Calculated properties

Ti3TaWC5 in R3m, neutral Ti-on-Ta antisite, 40-atom cell by SOGGA11 → average DOS within approximately ±0.4 eV of the Fermi level 0.294 states/eV per atom
Al<sub>6</sub>CuCo in Pmmm, neutral cobalt vacancy (VCo), 32-atom cell by DFT (r2SCAN) → average DOS within approximately ±0.4 eV of the Fermi level 0.404 states/eV per atom
CdPt<sub>10</sub>SbSi<sub>2</sub> in I4/mmm by rMS-RPBEl → ΔE<sub>f</sub> -0.47 eV/atom
NiRb<sub>4</sub>O<sub>4</sub> in C2/m by DFT (r2SCAN) → average DOS within approximately ±0.4 eV of the Fermi level 0.431 states/eV per atom, spin polarization around the Fermi energy -75.37 %, largest local spin magnetic moment μ<sub>spin</sub> 0.964 Bohr magnetons
Ru<sub>9</sub>MoNb<sub>2</sub> in P4/mmm, neutral antisite ruthenium on the niobium sublattice (RuNb), 48-atom cell, from the pure elements by DFT (PBEsol) → ΔE<sub>f</sub> 1.06 eV
AlIn<sub>2</sub>As<sub>2</sub>Sb in I-4m2, (100) facet, 10.8 Å film by SCAN+rVV10 → conduction band minimum below the vacuum level 4.14 eV
ZrSrBaS<sub>2</sub>Te<sub>2</sub> in Cmcm by PET-OMat-S+D3(BJ) (machine-learned potential) → ΔE<sub>f</sub> -1.75 eV/atom
LaZnAsN in P63mc, (11-20) surface, 8.0 Å film by GAM → average DOS within approximately ±0.2 eV of the Fermi level 0.773 states/eV per atom
Cu<sub>2</sub>Au<sub>3</sub>, (001) film, about 13 Å thick ({111} on the underlying tetragonal axes), with Ag for the outermost Au by DFT (r2SCAN) (remark: doubtful) → average DOS within approximately ±0.2 eV of the Fermi level 0.304 states/eV per atom
Sn<sub>2</sub>Rh<sub>2</sub>Sr in Cmme by DFT (PBEsol) → average DOS within approximately ±0.4 eV of the Fermi level 0.579 states/eV per atom
cubic Hf<sub>3</sub>N<sub>4</sub>, silver-on-hafnium substitution (AgHf), 1 in 24 by hybrid DFT (HSE06) → calculated maximum gap around the Fermi energy 1.312 eV, calculated ε(lowest unoccupied) − ε(highest occupied) 0.000 eV; vs lab value: undoped Hf3N4 (I-43d): band gap = 1.8 eV (at an unstated temperature, by x-ray absorption and emission)
Ba2PtZn3Ga4 in P-4m2, Ni substituting for Pt, 1 in 4 by hybrid DFT (HSE06) → substitution energy E<sub>sub</sub> 1.48 eV